With hybrid DFT (HSE06), we obtain for Ti3Cu2AgS8 (R-3m) a calculated band gap of 0.0 eV.
With hybrid DFT (HSE06), we obtain for the Li1 O1 (010) surface (No. 62) (9.8-Å-thick slab) a calculated band gap of 4.3 eV. Experiment gives bulk Li1 O1 (P63/mmc) an optical gap of 3.0 eV (powder, 295 K, UV/Vis diffuse reflectance).
With HISS, we obtain for the Au4 Cu4 Ge1 (001) surface (No. 139) (5.7-Å-thick slab) a calculated band gap of 0.0 eV.
Calculations on Cd2 P3 Sr2 (No. 12) with B1WC yield a calculated band gap of 1.1 eV.